1. Ta3AlC2 [P63/mmc], +1.2% biaxial strain in the (0001) plane: PBEsol atomic volume 13.2 A^3/atom; vs lab value: unstrained Ta3AlC2 (P63/mmc): volume = 13.18 Å³/atom (293 K, diffraction)
2. Ba2NbSnO6 [Pmm2]: PBE atomic volume 15.0 A^3/atom
3. hexagonal MoN2Zr [P-6m2]: PET-OMAD-S (machine-learned potential) atomic volume 10.7 A^3/atom
4. Zn3PBi [Pmmm], at 16 GPa: PBEsol atomic volume 17.3 A^3/atom
5. Er3V2MnGe6 [Cmmm]: PBE atomic volume 18.0 A^3/atom
6. NaP2BiSe6 [P21]: PBE atomic volume 26.8 A^3/atom
7. orthorhombic GeO4Si [Ima2]: rigid-ion Morse (force field) atomic volume 21.2 A^3/atom
8. monoclinic HgS2Zn [P2], +2.4% uniaxial strain along [001]: PET-OMAD-S (machine-learned potential) atomic volume 19.8 A^3/atom
9. tetragonal Bi2CdSi [P-4m2]: LDA atomic volume 26.3 A^3/atom
10. orthorhombic Si4TiW [Amm2], -2% uniaxial strain along [100]: PET-MAD-S 1.6 (machine-learned potential) atomic volume 13.7 A^3/atom
11. rhombohedral MgSe2Zn [R3m]: PET-OMAD-S (machine-learned potential) atomic volume 24.2 A^3/atom
12. monoclinic O6SnSr2Zr [C2/m], +1.5% biaxial strain in the (001) plane: rigid-ion Morse (force field) atomic volume 14.0 A^3/atom
13. BaCaHfZrO6 [I-4], -1% biaxial strain in the (100) plane: MACE-MPA-0 (machine-learned potential) atomic volume 14.1 A^3/atom
14. SeZn: MACE-MPA-0+D3(BJ) (machine-learned potential) atomic volume 22.8 A^3/atom; vs lab value: volume = 22.76 Å³/atom (diffraction)
15. scheelite GeHfO4, +1.5% uniaxial strain along [110]: r²SCAN atomic volume 10.4 A^3/atom; vs lab value: unstrained GeHfO4 (I41/a): volume = 10.34 Å³/atom (diffraction)
16. orthorhombic KO6ScZr2 [Amm2]: r²SCAN atomic volume 14.1 A^3/atom
17. Cs2LiIrC6N6 [Fm-3m]: MACE-MPA-0 (machine-learned potential) atomic volume 19.8 A^3/atom; vs lab value: volume = 19.25 Å³/atom (diffraction)
18. trigonal Mg2O3Zn [P3m1], P3m1 order with 17% unlike pairs: rigid-ion Morse (force field) atomic volume 11.9 A^3/atom
19. tetragonal GeS2 [I-42d]: PBE (remark: doubtful: it relaxed to a cell whose proportions differ from the given one's by over 8%) atomic volume 25.5 A^3/atom; vs lab value: volume = 22.88 Å³/atom (diffraction)
20. monoclinic Ge2MgO4Sn [Cm]: LDA atomic volume 13.1 A^3/atom
21. tetragonal GeO2, at 12 GPa: r²SCAN atomic volume 9.0 A^3/atom; vs lab value: GeO2 (P42/mnm) at ambient pressure: volume = 9.20 Å³/atom (diffraction)
22. W2MoO9 [Cmmm], +0.8% uniaxial strain along [001]: PET-MAD-S 1.6 (machine-learned potential) atomic volume 15.0 A^3/atom
23. rhombohedral C8Nb3Ta5 [R3m], +0.75% uniaxial strain along [0001]: PET-OMAD-S (machine-learned potential) atomic volume 11.0 A^3/atom
24. hexagonal Co3Fe [P-6m2]: EAM (force field) atomic volume 11.2 A^3/atom
25. orthorhombic GeSi3 [Pmm2], at 2 GPa: Tersoff (force field) atomic volume 20.2 A^3/atom
26. orthorhombic AgCoGe2 [Pmn2_1], at 3 GPa: PBEsol atomic volume 14.8 A^3/atom
27. MnO [R-3m], -2% biaxial strain in the (0001) plane: PET-OMat-S (machine-learned potential) atomic volume 11.2 A^3/atom; vs lab value: unstrained MnO (Fm-3m): volume = 10.98 Å³/atom (diffraction)
28. stannite-type Cu2GeHgS4, +1.5% biaxial strain in the (001) plane: SevenNet-0+D3(BJ) (machine-learned potential) atomic volume 19.7 A^3/atom; vs lab value: unstrained Cu2GeHgS4 (I-42m): volume = 19.84 Å³/atom (diffraction)
29. trigonal As2Ga2InSb [P3m1]: PBEsol atomic volume 26.5 A^3/atom
30. triclinic O4ScTa [P-1], +0.5% uniaxial strain along [100]: SevenNet-l3i5 (machine-learned potential) atomic volume 11.3 A^3/atom
31. cubic Si7Sn [P-43m], -0.5% biaxial strain in the (001) plane: MACE-MPA-0 (machine-learned potential) atomic volume 22.1 A^3/atom
32. orthorhombic CoGeNiSi [Pmn2_1], -2.25% uniaxial strain along [100]: PBE atomic volume 12.6 A^3/atom